Crystal & Space group & System & Method & Theoretical band gap [eV] & measured \\
\hline
tetragonal CuBiOTe & P4/nmm & +0.75% [100] uniaxial strain & vdW-DF-cx & 0.00 & unstrained CuBiOTe (P4/nmm): band gap = 0.4 eV (optical measurement) \\
tetragonal YCuTl₅ & P4/mmm & - & r²SCAN & 0.00 & - \\
orthorhombic BaAg₂SnS₄ & I222 & -3.6% [010] uniaxial strain & GW (G0W0@HSE06) & 1.71 & BaAg2SnS4 (I222): optical gap = 1.77 eV (at room temperature, by diffuse reflectance, on a polycrystalline sample) \\
Ba2H3Br & P-3m1 & - & r²SCAN+D3(BJ) & 2.64 & - \\
rhombohedral InGa₂B₂As₅ & R3m & - & r²SCAN+SOC & 0.00 & - \\
monoclinic Rb₂HSeI & P2₁/m & - & HISS & 4.42 & - \\
BaCaIn2Al2Te8 & P422 & -1% biaxial strain in the (001) plane & HSE06 & 1.40 & - \\
orthorhombic MoPt₂Cu & Pmmm & - & HSE06 & 0.00 & - \\